TiTaO4 (P-4m2), at 12 GPa by PET-OMat-S (machine-learned potential) -> volume per atom 9.8 Å3/atom
rhombohedral Bi1 Li2 O6 V1 (No. 146) by MACE-MPA-0 (machine-learned potential) -> volume per atom 11.3 Å3/atom
Sr2InTaO6 (C2/m) by SevenNet-0+D3(BJ) (machine-learned potential) -> volume per atom 13.6 Å3/atom [measured: volume 13.61 Å³/atom (diffraction)]
tetragonal Hf1 O4 Zr1 (No. 88), uniaxial [001] strain of +2.4% by PET-OMat-S (machine-learned potential) -> volume per atom 11.6 Å3/atom
orthorhombic Ni1 Pt1 Si2 (No. 26), -0.8% biaxial strain parallel to (100) by PBE -> volume per atom 13.7 Å3/atom
monoclinic O5 Ta1 V1 (No. 11), -2% biaxial strain parallel to (100) by PET-OMAD-S (machine-learned potential) -> volume per atom 12.5 Å3/atom [measured: unstrained O5 Ta1 V1 (Pnma): volume 16.19 Å³/atom (diffraction)]
tetragonal Al3 Ni1 Ru1 (No. 107), +1% biaxial strain parallel to (110) by PBE -> volume per atom 13.6 Å3/atom
ThCr2Si2-type LaPd$_{2}$As$_{2}$ by SevenNet-0 (machine-learned potential) -> volume per atom 20.0 Å3/atom
monoclinic As1 Nb4 P3 (No. 5), uniaxial [010] strain of +2% by PBEsol -> volume per atom 16.1 Å3/atom
TiTaRu2 (P4/mmm), +1% uniaxial strain along [001] by PBEsol -> volume per atom 14.8 Å3/atom
Hf2Ni3Si4 (Cmce) by PBEsol -> volume per atom 13.2 Å3/atom
rhombohedral Al1 Ga3 P4 (No. 160) by GFN1-xTB (tight binding) -> volume per atom 22.2 Å3/atom
cubic In3 La1 (No. 221) by MACE-MPA-0 (machine-learned potential) -> volume per atom 27.5 Å3/atom
tetragonal Al1 Ga1 P2 (No. 115) by LDA -> volume per atom 19.9 Å3/atom
orthorhombic Ni1 Si1 (No. 59), uniaxial [100] strain of -1.5% by PET-OMat-S (machine-learned potential) -> volume per atom 11.5 Å3/atom [measured: unstrained Ni1 Si1 (Pnma): volume 12.15 Å³/atom (diffraction)]
triclinic Ge2 Mg3 N8 Si2 Sn1 (No. 1) by r²SCAN -> volume per atom 11.8 Å3/atom